DFT results

formula, space group, case, method, result, experimental value
LiTiO2, "I41/amd, no. 141", -, r2SCAN, volume 9 Å³ per atom, -
Zr3Fe3Ga2Si, "P-62m, no. 189", non-spin-polarized, PBE, theoretical band gap 0.0 eV, -
TlAgTe, "P63/mmc, no. 194", -, r2SCAN+rVV10, volume 29 Å³ per atom, TlAgTe (Pnma): volume = 27.63 Å³/atom (diffraction)
BAsO3, R3, -, r2SCAN, formation energy -1.9 eV per atom, -
CaCu(CO3)2, "P21/c, no. 14", -, r2SCAN, volume 11 Å³ per atom, -
HfBe4C3, "R-3m, no. 166", -, r2SCAN+rVV10, density 6.30 g/cm³; cohesive energy 6.13 eV/atom; states at Fermi level 0.051 per eV per atom, -
titanium orthosilicate, "I-4, no. 82", -, r2SCAN, volume 20 Å³ per atom, -
TlCdBr3, "Cmcm, no. 63", -, r2SCAN+rVV10, density 6.25 g/cm³; energy above competing phases 11 meV/atom; cohesive energy 2.65 eV/atom, -
chromium orthovanadate, "I41md, no. 109", -, PBE+U, density 4.57 g/cm³, -
ScFeInAl4, "P4/mmm, no. 123", -, r2SCAN, bulk modulus 91 GPa, -
lutetium oxide fluoride, "P21/c, no. 14", -, HSE06, theoretical band gap 6.4 eV, -
CaMn2O8, P-3m1, -, r2SCAN+U, formation energy -1.4 eV per atom, -
CsLa2I4Cl, "I4/mcm, no. 140", -, HSE06+D3, theoretical least direct gap 0.83 eV; density 5.59 g/cm³, -
BaFeAlTe4, Imm2, -, r2SCAN, volume 34 Å³ per atom, -
tetragonal CaTiO3, I4/mcm, -, r2SCAN, density 4.04 g/cm³; energy above competing phases 18 meV/atom; cohesive energy 6.49 eV/atom, "CaTiO3 (perovskite, Pnma): density = 3.98 g/cm³"
AgCrF4, "P21/c, no. 14", -, r2SCAN+U, largest atomic moment 2.38 μB; magnetisation 0.00 T; lead of parallel spins over the best other order -1 meV per magnetic atom, -